DFT results

Compound & Symmetry & System & Functional & Remark & Result & lab value \\
\hline
Ta2TiO6 & Cm & - & r2SCAN & - & average volume per atom 11 A^3/atom & - \\
ordered In₀.₂₅Al₀.₇₅P₀.₇₅Sb₀.₂₅ & Pmm2 & under uniaxial strain of +1% in the [001] direction & rev-vdW-DF2 & doubtful & electron effective mass m* 0.19 m_e & - \\
B₄Cr₃ & Immm & at p = 12 GPa & PBEsol & - & average DOS within approximately ±0.2 eV of the Fermi level 0.608 states/eV per atom & - \\
ZnSe & R-3m & - & PET-MAD-S 1.6+D3(BJ) (machine-learned potential) & - & average volume per atom 24 A^3/atom & ZnSe (F-43m): volume 22.55 Å³/atom (diffraction) \\
ordered Ta₀.₂Nb₀.₈Ru & P2/m & under uniaxial strain of +1.6% in the [001] direction & PET-OMat-S (machine-learned potential) & - & average volume per atom 16 A^3/atom & - \\
HgSe (mercury selenide) & P3₂21 & under uniaxial strain of +2.4% in the [11̄00] direction & PBEsol & doubtful: two programs disagree under PBEsol & electron effective mass m* 1.01 m_e & unstrained HgSe (sphalerite, F-43m): electron mass 0.029 m_e \\
PtSe₆SnZr & P3m1 & (0001) plane strained biaxially by +3% & LDA & - & average DOS within approximately ±0.2 eV of the Fermi level 0.197 states/eV per atom; E_strained − E_unstrained 17.38 meV/atom; average in-plane stress (tensile positive) 4.025 GPa & - \\
Ge₂Hf₃Ni₃Si & P6̄2m & (101̄0) plane strained biaxially by +1.2% & PBEsol & - & average DOS within approximately ±0.2 eV of the Fermi level 0.505 states/eV per atom; E_strained − E_unstrained 3.452 meV/atom; average in-plane stress (tensile positive) 3.106 GPa & - \\
wurtzite mercury telluride & - & - & optPBE-vdW & - & average volume per atom 38 A^3/atom & HgTe (F-43m): volume 33.85 Å³/atom (diffraction) \\
InSe₂Y & Cmme & - & SevenNet-0 (machine-learned potential) & - & bulk modulus B_0 30 GPa & - \\
Mg₃N₂OZn & P4/mmm & - & AFQMC & - & cohesive energy 3.883 eV atom⁻¹ & - \\
AsBa₄Mg₄O₂P₃ & Amm2 & (010) plane strained biaxially by -3% & HSE06 & - & theoretical min. direct gap 0.789 eV; average in-plane stress (tensile positive) -4.502 GPa & - \\
Ag₃Ca₄Rh & R3̄m & - & r2SCAN & - & elastic tensor component C33 80.75 GPa; elastic tensor component C44 20.03 GPa; ν_H 0.307; isotropic aggregate V_P 3.819 km/s; isotropic aggregate V_S 2.017 km/s; Debye temperature derived from elastic moduli 234.2 K & - \\
KPuCO5 & P63/mmc & - & LDA+U & - & magnetic moment per atom 0.4 μ_B/atom & - \\
NbCo2Al3 & P4/mmm & - & RPA@r²SCAN & - & formation energy -0.4 eV atom⁻¹ & - \\
Ni2Al & I4/mmm & - & SOGGA11 & - & average DOS within approximately ±0.2 eV of the Fermi level 0.728 states/eV per atom; average band velocity magnitude at E_F 3.596 10⁵ m/s & - \\
NiAs-type titanium monotelluride & P6₃/mmc & - & optB86b-vdW & - & average volume per atom 21 A^3/atom & volume 20.34 Å³/atom (diffraction) \\
BGa₂Mn₂Y₂ & C2/m & +1% biaxial strain parallel to (100), zero out-of-plane strain & PBEsol & - & theoretical band gap 0.0 eV & - \\
CdHg2ZnTe4 & R3m & - & PBEsol & - & average volume per atom 33 A^3/atom & - \\
NaSbO₃ (sodium antimonate) & Cmcm & - & PBEsol & - & electron effective mass m* 0.48 m_e & - \\
Ag₃Pd₃Sn₂ & R3m & - & LAK & - & average DOS within approximately ±0.2 eV of the Fermi level 0.331 states/eV per atom & - \\
AgAl₄IrNi₂ & I4mm & - & PET-OMat-S (machine-learned potential) & - & elastic tensor component C44 89.05 GPa; ν_H 0.362; isotropic aggregate V_P 5.130 km/s; isotropic aggregate V_S 2.389 km/s; Debye temperature derived from elastic moduli 335.2 K & - \\
kesterite Cu2ZnGeS4 & I-4 & -3% uniaxial strain along [110] & HSE06 & - & strong-absorption edge at α = 10 × 10⁴ cm⁻¹ 2.630 eV; R(589 nm) 25.77 %; index of refraction at 589 nm 3.055; k at 589 nm 0.137; index of refraction at 193 nm 2.537; k at 193 nm 1.347 & unstrained Cu2ZnGeS4 (I-4): refractive index 2.65 (at 886 nm, variable-angle spectroscopic ellipsometry) \\
ordered PtRuGe₀.₅Si₁.₅ & Pm & - & PBEsol & - & average DOS within approximately ±0.2 eV of the Fermi level 0.128 states/eV per atom & - \\